N12 gives tetragonal LaCoSnN in P4/nmm a density of states within about 0.2 eV of the Fermi level of 0.778 states/eV per atom and a largest spin moment on one atom of 0.000 μB.

In the lab, CdS (F-43m) shows a volume of 24.81 Å³/atom (diffraction). Stillinger-Weber (force field) predicts that zinc-blende cadmium sulfide in F-43m has a volume of 24.8 Å³/atom.

r2SCAN+D3(BJ) predicts that triclinic CH3F2NOS in P-1 has a longest distance from O to its first shell of neighbours of 1.415 Å.

MACE-MPA-0 (machine-learned potential) gives rhombohedral Na2Li2SrP2 in R-3m a bulk modulus of 42 GPa.